Benchmark for ε-FeSi (P213)

### Lattice thermal conductivity at 300 K
| source | value | notes |
|---|---|---|
| Boltzmann equation in the hybrid HSE06, by the Boltzmann equation in HSE06 | 34.11 W/(m K) | calculated |
| DFT (PBEsol) | 23.46 W/(m K) | calculated |
| PET-MAD-S 1.6 (machine-learned potential) | 16.65 W/(m K) | calculated |
| r2SCAN meta-GGA | 27.61 W/(m K) | calculated |
| PET-OMAD-S (machine-learned potential) | 15.44 W/(m K) | calculated |
| Boltzmann equation in r2SCAN | 28.43 W/(m K) | calculated |
| Boltzmann equation in PBEsol | 23.44 W/(m K) | calculated |
| expt. | 10.13 W/(m K) | thermal conductivity, 293 K |
| expt. | 10 W/(m K) | thermal conductivity, 298 K |

### C44
| source | value | notes |
|---|---|---|
| r2SCAN+rVV10 | 142 GPa | calculated |
| PBE0 | 137 GPa | calculated |
| vdW-DF2 | 132 GPa | calculated |
| MACE-MPA-0 (machine-learned potential) | 124.3 GPa | calculated |
| DFT (PBE) | 152 GPa | calculated |
| r2SCAN meta-GGA | 140 GPa | calculated |
| CHGNet 0.3.0 (machine-learned potential) | 38.75 GPa | calculated |
| vdW-DF-cx | 162 GPa | calculated |
| HSE06 hybrid DFT | 132 GPa | calculated |
| rVV10 | 152 GPa | calculated |
| HSEsol | 144 GPa | calculated |
| DFT-LDA | 171 GPa | calculated |
| HSE06+D3 | 152 GPa | calculated |
| BLYP | 134 GPa | calculated |
| expt. | 139.2 GPa | single crystal, 6.5 K, ultrasonic pulse-echo |

### Shear modulus
| source | value | notes |
|---|---|---|
| vdW-DF2 | 113 GPa | calculated |
| r2SCAN meta-GGA | 134 GPa | calculated |
| HSE06+D3 | 145 GPa | calculated |
| WC | 135.8 GPa | calculated |
| HSE06 hybrid DFT | 122 GPa | calculated |
| PET-OMat-S (machine-learned potential) | 138.1 GPa | calculated |
| PBE0 | 127 GPa | calculated |
| DFT (PBE) | 139.5 GPa | calculated |
| BLYP | 112 GPa | calculated |
| DFT-LDA | 158 GPa | calculated |
| DFT (PBEsol) | 150.3 GPa | calculated |
| r2SCAN+D3 | 175 GPa | calculated |
| CHGNet 0.3.0 (machine-learned potential) | 29.95 GPa | calculated |
| revTPSS | 167 GPa | calculated |
| expt. | 116.5 GPa | ultrasonic interferometry with synchrotron X-rays |